Ta₂Si (Fm3̄m, no. 225), neutral silicon vacancy (V(Si)), 24-atom cell by PBE -> D(E) averaged from about 0.4 eV below to about 0.4 eV above EF 0.717 states/eV per atom
t-ZrO₂ (100) surface, 9.0 Å film by RPBE -> E_vac − E_CBM 1.74 eV; vs measured: ZrO2 (phase not stated): electron affinity 2.07 eV
Bi₂Ca (Cmcm, no. 63) by PBE+D3(BJ) -> D(E) averaged from about 0.2 eV below to about 0.2 eV above EF 0.377 states/eV per atom
ZrSn3S8 (P2/m), sheet, 2 layers by LDA -> valence band maximum below the vacuum level 6.79 eV
TlMo₃Te₃ (0001) surface (P6₃/m, no. 176), 9.1 Å film by PBEsol -> average nearest-neighbor distance ⟨dNN⟩ 2.763 angstrom, film thickness measured between the outermost atomic centers 7.029 angstrom, minimum atomic pair distance r_min 2.409 angstrom
TaTe₄ (P4/mcc, no. 124) by PBE -> a 6.614 angstrom, c lattice constant 6.911 angstrom, theoretical density 7.594 g/cm3, average nearest-neighbor distance ⟨dNN⟩ 2.894 angstrom, minimum atomic pair distance r_min 2.894 angstrom; vs measured: a = 6.51, c = 6.81 Å (powder X-ray diffraction)
Al₄P₃As (010) surface (Cm, no. 8), 9.8 Å film by PBEsol -> valence band maximum below the vacuum level 5.61 eV
rock salt NiO (110) surface, 5.8 Å film by MACE-MPA-0 (machine-learned potential) (remark: not the ground state) -> surface energy per unit area 2.04 J/m²
TaNbC (P3m1), (11-20) surface, 6.2 Å film by PBEsol -> average nearest-neighbor distance ⟨dNN⟩ 2.103 angstrom, film thickness measured between the outermost atomic centers 4.540 angstrom, minimum atomic pair distance r_min 2.071 angstrom
HfZrSe2S2, sheet by optB88-vdW (remark: doubtful: it includes the strain energy of another functional's geometry) -> ΔE_mix vs. isostructural 2D HfZrS₄ and 2D HfZrSe₄ 0.611 meV atom⁻¹
ReLi₂Cl₆ (R3̄, no. 148), ultrathin sheet, 1 layer by HSE06@PBE -> computed E_gap 2.92 eV
SrCaO₄ (I422, no. 97) by PET-OMAD-S (machine-learned potential) -> cell volume per atom 12.3 Å^3/atom
Al₂LaGe₂ (P3̄m1, no. 164), neutral germanium self-interstitial (Geᵢ), under -1.5% of biaxial strain in the (0001) plane, 45-atom cell, from the pure elements by r²SCAN (remark: doubtful) -> defect formation enthalpy ΔHf 2.22 eV
Zn₂Mg₂BaSi₃ (P4̄m2, no. 115), neutral zinc vacancy (V(Zn)), 32-atom cell, from the pure elements by PET-OMat-S (machine-learned potential) -> defect formation enthalpy ΔHf 0.82 eV
BiSbSeTe₂ (R3m, no. 160), ultrathin sheet, 3 layers by r²SCAN+D3(BJ) (remark: doubtful) -> valence band maximum below the vacuum level 4.47 eV
AlGaP₂ (112̄0) surface (P3m1, no. 156), 11.5 Å film by revPBE -> valence band maximum below the vacuum level 5.51 eV
Ni2InSb (Pmn21) by PBEsol -> a 3.843 angstrom, b-axis lattice constant 6.098 angstrom, c lattice constant 5.477 angstrom, theoretical density 9.159 g/cm3, average nearest-neighbor distance ⟨dNN⟩ 2.560 angstrom, minimum atomic pair distance r_min 2.511 angstrom
ZnCd₃SeTe₃ (R3m, no. 160), copper at the cadmium position (Cu(Cd)) (site 3 of 3), 1 in 12 by PBE (remark: doubtful: the moment doesn't fit the electron count, so bands are partly filled on this k-mesh) -> computed widest gap in the density of states around EF 0.291 eV, computed energy of the lowest unoccupied state relative to the highest occupied state 0.000 eV
AlMoB MAB phase by PBEsol -> cell volume per atom 11.5 Å^3/atom; vs measured: volume 11.61 Å³/atom (diffraction)
W₃Ta (R3̄m, no. 166) by PET-OMAD-S (machine-learned potential) -> cell volume per atom 16.1 Å^3/atom
Zn₅S₂Se₂Te (100) surface (Imm2, no. 44), 6.0 Å film by PBEsol -> valence band maximum below the vacuum level 5.18 eV
Al₆Te₂SSe₃, ultrathin sheet by PBEsol (remark: doubtful: the cell and its end members may not have kept one structure) -> ΔE_mix vs. isostructural 2D Al₂TeSe and 2D Al₂SSe -11.11 meV atom⁻¹
wurtzite InAs (P6₃mc, no. 186) by HSE06 -> computed smallest valence-to-conduction band gap at the same k-point 0.483 eV; vs measured: InAs (wurtzite, P63mc): band gap 0.44 eV (nanostructure, 300 K, polarized photocurrent spectroscopy)
Sn₂Na (100) surface (Fmmm, no. 69), 9.3 Å film by PBE (remark: doubtful) -> D(E) averaged from about 0.2 eV below to about 0.2 eV above EF 0.471 states/eV per atom
Ga₂AsSb (R3m, no. 160), neutral antisite antimony on the gallium sublattice (Sb(Ga)) (next to 4 As), 32-atom cell, from the pure elements by PBEsol -> defect formation enthalpy ΔHf 1.85 eV
SnCu₂Ag (100) surface (Pmn2₁, no. 31), 4.4 Å film by PBEsol -> surface energy per unit area 0.94 J/m²
Al2PAs (R3m), neutral As vacancy, under +4.5% of biaxial strain in the (0001) plane ({111} on the underlying cubic axes), 28-atom cell by PBEsol+D3(BJ) -> total magnetization of the cell 1 μB, highest spin magnetic moment among all atomic sites 0.054 μB
Sb₂Se₂Te (R3̄m, no. 166) by r²SCAN+rVV10 (remark: doubtful: it includes the strain energy of another functional's geometry) -> E_form -0.19 eV atom⁻¹
BiSeI (010) surface (Pnma, no. 62), 4.2 Å film by HSE06 -> computed smallest valence-to-conduction band gap at the same k-point 2.703 eV; vs measured: BiSeI (Pnma): smallest direct gap 1.39 eV (film, room-temperature photoluminescence peak)
Al₃Ga₃As₂PSb₃ (P31m, no. 157) by HSE06@PBE -> computed E_gap 0.73 eV
MoWS₄ (Pmmn, no. 59), ultrathin sheet, 1 layer by r²SCAN+D3(BJ) (remark: doubtful) -> direction-averaged hole mass mh (harmonic mean) 2.725 m_e
γ′-Co₃Nb (111) surface, 4.1 Å film by PBE -> computed E_gap 0.00 eV